{"formula": "KNaMg2P2", "sg": "P4mm", "xc": "r2SCAN meta-GGA", "volume per atom [Å^3/atom]": 23.3}
{"formula": "RbNp2Br11", "sg": "Ibam", "xc": "r2SCAN+U", "volume per atom [Å^3/atom]": 43.9}
{"formula": "trigonal TlTmSnBr6", "sg": "No. 149", "xc": "r2SCAN+rVV10", "volume per atom [Å^3/atom]": 36.0}
{"formula": "Sr2BiCrO6", "sg": "C2/m", "xc": "r2SCAN+U", "volume per atom [Å^3/atom]": 13.0}
{"formula": "orthorhombic Y2Cu2Ag", "sg": "No. 65", "xc": "r2SCAN meta-GGA", "volume per atom [Å^3/atom]": 20.4}
{"formula": "tetragonal Hf2Pd9Ag", "sg": "No. 123", "xc": "r2SCAN meta-GGA", "volume per atom [Å^3/atom]": 15.7}
{"formula": "CaCuSiO4·H2O", "sg": "P21/c", "experiment": "volume = 10.56 Å³/atom (diffraction)", "xc": "r2SCAN+U", "volume per atom [Å^3/atom]": 10.5}
{"formula": "monoclinic Li3ZrV2S6", "sg": "No. 12", "xc": "r2SCAN meta-GGA", "volume per atom [Å^3/atom]": 16.8}
{"formula": "monoclinic Na3Sr2TcO6", "sg": "No. 12", "xc": "r2SCAN meta-GGA", "volume per atom [Å^3/atom]": 14.0}
{"formula": "monoclinic CuCrHfS4", "sg": "No. 10", "xc": "r2SCAN meta-GGA", "volume per atom [Å^3/atom]": 18.1}
{"formula": "cubic Ba12MgAu6", "sg": "No. 204", "xc": "r2SCAN meta-GGA", "volume per atom [Å^3/atom]": 43.3}
{"formula": "monoclinic TiCl4·5H2O", "sg": "No. 15", "xc": "r2SCAN+rVV10", "volume per atom [Å^3/atom]": 11.8}
{"formula": "monoclinic Hf2CuAl3", "sg": "No. 8", "xc": "r2SCAN meta-GGA", "volume per atom [Å^3/atom]": 16.8}
{"formula": "CsCl-type LuHg", "sg": "Pm-3m", "experiment": "volume = 23.46 Å³/atom (diffraction)", "xc": "r2SCAN meta-GGA", "volume per atom [Å^3/atom]": 23.7}
{"formula": "trigonal Pt3Cu2Au", "sg": "No. 164", "xc": "r2SCAN meta-GGA", "volume per atom [Å^3/atom]": 14.6}
{"formula": "triclinic C7H4Ag2O6S", "sg": "No. 2", "experiment": "volume = 11.41 Å³/atom (295 K, diffraction)", "xc": "r2SCAN+rVV10", "volume per atom [Å^3/atom]": 10.9}
{"formula": "orthorhombic TiNiZn", "sg": "No. 63", "xc": "r2SCAN meta-GGA", "volume per atom [Å^3/atom]": 13.4}
{"formula": "Np2SnCl8", "sg": "C2/m", "xc": "r2SCAN+rVV10", "volume per atom [Å^3/atom]": 26.6}
{"formula": "rhombohedral Cs2Rb2CdP2", "sg": "No. 166", "xc": "r2SCAN+rVV10", "volume per atom [Å^3/atom]": 41.8}
{"formula": "rhombohedral Rb3Tl3MgCl8", "sg": "No. 166", "xc": "r2SCAN+rVV10", "volume per atom [Å^3/atom]": 34.1}
{"formula": "tetragonal CaY4Ag5", "sg": "No. 123", "xc": "r2SCAN meta-GGA", "volume per atom [Å^3/atom]": 24.1}
{"formula": "cubic lutetium polonide", "sg": "No. 225", "experiment": "volume = 29.20 Å³/atom (diffraction)", "xc": "r2SCAN+rVV10", "volume per atom [Å^3/atom]": 29.4}
{"formula": "tetragonal ordered Ga0.5Al0.5Sb", "sg": "No. 122", "xc": "r2SCAN+rVV10", "volume per atom [Å^3/atom]": 28.8}
{"formula": "Ag4Ga", "sg": "I4/m", "xc": "r2SCAN meta-GGA", "volume per atom [Å^3/atom]": 17.0}